{"compound": "Sc3AlN4", "space_group": "Cmmm", "method": "PET-MAD-S 1.6 (machine-learned potential)", "volume [Å³/atom]": 10.6}
{"compound": "manganese(II) selenide (MnSe)", "space_group": "R-3m, no. 166", "system": "(0001) in-plane biaxial strain of +0.75%", "method": "PET-OMat-S (machine-learned potential)", "volume [Å³/atom]": 20.1, "experiment": "unstrained MnSe (P63mc): volume = 24.70 Å³/atom (diffraction)"}
{"compound": "Pb4HgS5", "space_group": "I-4m2", "method": "PBE", "volume [Å³/atom]": 34.5}
{"compound": "B1 germanium carbide", "method": "r2SCAN", "volume [Å³/atom]": 10.3}
{"compound": "HoNi4S7", "space_group": "Pmmn, no. 59", "method": "PBE", "volume [Å³/atom]": 17.1}
{"compound": "Cd2SeTe", "space_group": "R3m, no. 160", "method": "PET-OMAD-S (machine-learned potential)", "volume [Å³/atom]": 31.1}
{"compound": "CoNi7Al8", "space_group": "Pmmm, no. 47", "system": "(001) in-plane biaxial strain of -1%", "method": "EAM (force field)", "volume [Å³/atom]": 11.4}
{"compound": "TaMoN2", "space_group": "P-3m1, no. 164", "method": "PBEsol", "volume [Å³/atom]": 10.2}
{"compound": "WC-type molybdenum monophosphide", "system": "-0.8% strain applied along the [11-20] axis", "method": "PET-MAD-S 1.6 (machine-learned potential)", "volume [Å³/atom]": 14.4, "experiment": "unstrained MoP (P-6m2): volume = 14.35 Å³/atom (diffraction)"}
{"compound": "Pb2BiTaO6", "space_group": "R-3", "method": "LDA", "volume [Å³/atom]": 14.5}
{"compound": "CsCl-type ScAg", "method": "PBEsol", "volume [Å³/atom]": 19.3, "experiment": "volume = 19.86 Å³/atom (diffraction)"}
{"compound": "TaVP2", "space_group": "C2", "method": "PBEsol", "volume [Å³/atom]": 14.4}
{"compound": "zincblende strontia", "method": "rigid-ion Morse (force field)", "volume [Å³/atom]": 23.2, "experiment": "SrO (Fm-3m): volume = 14.99 Å³/atom (diffraction)"}
{"compound": "Sn2S3Se", "space_group": "Pmc2_1, no. 26", "method": "SevenNet-0+D3(BJ) (machine-learned potential)", "volume [Å³/atom]": 23.2}
{"compound": "gaspéite (nickel(II) carbonate)", "method": "PET-OMat-S (machine-learned potential)", "volume [Å³/atom]": 9.3, "experiment": "volume = 8.98 Å³/atom (diffraction)"}
{"compound": "C15 ZrZn2", "space_group": "Fd-3m, no. 227", "system": "pressure: 2.5 GPa", "method": "PBEsol", "volume [Å³/atom]": 15.8, "experiment": "ZrZn2 (Fd-3m) at ambient pressure: volume = 16.86 Å³/atom (diffraction)"}
{"compound": "cotunnite hafnium dioxide", "space_group": "Pnma, no. 62", "system": "pressure: 4.5 GPa", "method": "rSCAN", "volume [Å³/atom]": 9.6, "experiment": "HfO2 (P21/c) at ambient pressure: volume = 11.53 Å³/atom (diffraction)"}
{"compound": "Cd4SnSiO8", "space_group": "I-4, no. 82", "method": "RPBE", "volume [Å³/atom]": 16.2}
{"compound": "LiCoGa2", "space_group": "Fm-3m, no. 225", "method": "SevenNet-0 (machine-learned potential)", "volume [Å³/atom]": 12.7}
{"compound": "MnZn3", "space_group": "P4/mmm, no. 123", "system": "(100) in-plane biaxial strain of +2.25%", "method": "PBE", "volume [Å³/atom]": 14.1, "experiment": "unstrained MnZn3 (Pm-3m): volume = 14.38 Å³/atom (diffraction)"}
{"compound": "K2CaC2O6", "space_group": "R-3m", "system": "-0.5% biaxial strain in the (0001) plane", "method": "LDA", "volume [Å³/atom]": 12.9, "experiment": "unstrained K2CaC2O6 (R-3m): volume = 13.80 Å³/atom (diffraction)"}
{"compound": "Li2SrTa2Te7", "space_group": "I4/mmm, no. 139", "method": "PBEsol", "volume [Å³/atom]": 27.3}
{"compound": "WSSe", "space_group": "R3m, no. 160", "method": "LDA", "volume [Å³/atom]": 18.3}
{"compound": "HgMnTe2", "space_group": "Cm, no. 8", "method": "MACE-MPA-0 (machine-learned potential)", "volume [Å³/atom]": 35.0}